First-principles data

| Formula | Symmetry | Case | experiment | Functional | Remark | Result |
|---|---|---|---|---|---|---|
| monoclinic Zn4SSeTe2 | P2/m | - | - | DFT-PBE | - | D_calc 6.222 g cm⁻³; average nearest-neighbor distance 2.694 angstrom; lattice parameter a 6.676 angstrom; lattice constant b 3.850 angstrom; unit cell dimension c 6.882 angstrom; interaxial angle β in the conventional cell 108.7 degrees |
| GaSb (gallium(III) antimonide) | - | +1.5% axial strain along [110] at fixed cross-section | unstrained GaSb (zinc blende, F-43m): band gap 0.73 eV (300 K, direct) | DFT-PBEsol | - | calculated energy gap 0.00 eV |
| orthorhombic Pb3C2Ge | Imm2 | - | - | MACE-MPA-0 (machine-learned potential) | - | bulk modulus 60 GPa |
| orthorhombic Ta3CN2 | Amm2 | (010)-plane biaxial strain: +1% | - | DFT-PBE | - | calculated energy gap 0.00 eV |
| Sr2Ni5Cd5 | P-6m2 | - | - | SevenNet-l3i5 (machine-learned potential) | - | isotropic shear modulus μ (Hill approximation) 21.69 GPa; Young's modulus E in the Hill approximation 58.32 GPa; c11 78.05 GPa; c12 42.96 GPa; c13 54.45 GPa; c33 124.8 GPa |
| monoclinic Ti3O5 (trititanium pentaoxide) | C2/m | (100)-plane biaxial strain: -0.5% | unstrained Ti3O5 (C2/m): band gap 0.14 eV | SCAN | - | calculated energy gap 0.00 eV |
| orthorhombic Ge3Si5 | Cmm2 | +0.8% strain applied along the [010] axis | - | PBE0@PBE | - | calculated energy gap 1.50 eV |
| WMo2VS8 | Imm2 | +0.75% shear strain between [001] and [010] | - | DFT-PBE | - | calculated energy gap 0.00 eV |
| BiInSb2Te6 | - | sheet, -1.2% biaxial strain in its plane | - | DFT-PBEsol | doubtful | E_vac − E_CBM 4.60 eV |
| trigonal Au4V2O7 | P-3m1 | - | - | DFT-PBE | - | calculated energy gap 0.00 eV |
| PrNiGe | Pnma | - | - | DFT-PBE | - | E_f -0.68 eV atom⁻¹ |
| orthorhombic MgW | Cmmm | (001)-plane biaxial strain: +0.75% | - | PET-OMAD-S (machine-learned potential) | - | strain-induced change in total energy 2.309 meV/atom; average of the two in-plane principal stresses (tension taken as positive) 2.978 GPa |
| L10 AuAg | - | -3% strain applied along the [100] axis | - | DFT-PBE | doubtful | strain-induced change in total energy 3.789 meV/atom |
| KF | Fm-3m | +3.6% biaxial strain in the (111) plane, other dimensions held | unstrained KF (Fm-3m): band gap 10.9 eV | PBE0 | - | calculated energy gap 8.36 eV |
| tetragonal NbP (niobium monophosphide) | I41md | (001)-plane biaxial strain: -1% | unstrained NbP (non-centrosymmetric body-centred tetragonal (NbAs type), I41md): highest zone-centre phonon 389.2 cm⁻¹ (single crystal, 300 K, polarized micro-Raman) | DFT-PBEsol | without LO-TO splitting | maximum zone-center phonon frequency (no LO-TO splitting) 394 cm-1 |
| tetragonal Pb2CuMgO4 | P4/mmm | - | - | DFT-r2SCAN | - | V/N 16.0 Å3/atom |
| monoclinic Na2ZnSiO4 (sodium zinc orthosilicate) | Pc | (001)-plane biaxial strain: +2.4% | - | DFT-PBE | - | average electron effective mass 0.42 m_e |
| trigonal WNb2 | P-3m1 | (0001)-plane biaxial strain: +0.5% | - | DFT-PBEsol | - | N(E) within ~0.2 eV of E_F 0.884 states/eV per atom; strain-induced change in total energy 0.597 meV/atom; average of the two in-plane principal stresses (tension taken as positive) 1.060 GPa |
| AlBN2 | - | sheet | - | DFT-PBEsol | - | E_vac − E_CBM 1.97 eV |
| cubic Cr3AlN | Pm-3m | - | - | DFT-PBEsol | - | D_calc 6.041 g cm⁻³; average nearest-neighbor distance 2.048 angstrom; lattice parameter a 3.783 angstrom; average distance from the Al site to its 12 nearest neighbors 2.675 angstrom |
| In2GaAs3 | P3m1 | - | - | PET-MAD-S 1.6 (machine-learned potential) | - | bulk modulus 57 GPa |
| monoclinic Pt2GeSi | P21/m | (001)-plane biaxial strain: +0.5% | - | DFT-PBEsol | - | N(E) within ~0.2 eV of E_F 0.248 states/eV per atom; strain-induced change in total energy 0.507 meV/atom; average of the two in-plane principal stresses (tension taken as positive) 1.294 GPa |
| wurtzite InAs | P63mc | - | InAs (F-43m): shear modulus 29.5 GPa (isotropic average of measured elastic constants), Young's modulus 74 GPa | GFN1-xTB (tight binding) | - | isotropic shear modulus μ (Hill approximation) 14.65 GPa; Young's modulus E in the Hill approximation 40.25 GPa; c11 73.57 GPa; c12 44.43 GPa; c13 37.84 GPa; c33 90.77 GPa |
| AgCu5Sn2 | Pm | - | - | PET-OMAD-S (machine-learned potential) | - | lowest zone-center optical phonon frequency (negative if imaginary) 70.26 cm-1 |
| InGa2AlO6 | Cm | - | - | DFT-PBE | - | average electron effective mass 0.25 m_e |
| Mg2Cl3Br | P3m1 | - | - | PBE+D3(BJ) | - | E_f -1.93 eV atom⁻¹ |
| β-trisilicon tetranitride | - | - | formation enthalpy -828 kJ/mol (powder, 298.15 K, fluorine combustion calorimetry) | DFT-r2SCAN | doubtful: it includes the strain energy of another functional's geometry | E_f -1.28 eV atom⁻¹ |
| monoclinic Cd2WMoO8 | P2 | +2.4% strain applied along the [001] axis | - | TASK | doubtful | hole effective mass m_h* harmonically averaged over directions 1.718 m_e |
| tetragonal Mn2ReCSn | P4/mmm | (001)-plane biaxial strain: +0.5% | - | DFT-PBE | - | magnetic moment 0.53 μB/atom |
| cubic BaSrZr2O6 | Fm-3m | +2.25% shear deformation between [110] and [001] | - | optB88-vdW | - | strain-induced change in total energy 1.962 meV/atom; shear stress 1.901 GPa |
| monoclinic NaFeO2 (sodium ferrite) | C2/m | (100)-plane biaxial strain: +0.8% | unstrained NaFeO2 (phase not stated): density 4.05 g/cm³ | DFT-PBE | - | lattice parameter a 5.354 angstrom; lattice constant b 3.049 angstrom; unit cell dimension c 5.712 angstrom; D_calc 4.174 g cm⁻³; average nearest-neighbor distance 2.144 angstrom; shortest bond length from Na to its first coordination sphere 2.394 angstrom |
| ZrMo2O8 (zirconium(IV) molybdate) | - | 2D slab, uniaxially strained in-plane by +0.8%, normal to a shortest lattice vector | - | PBE+U | - | E_vac − E_CBM 5.33 eV |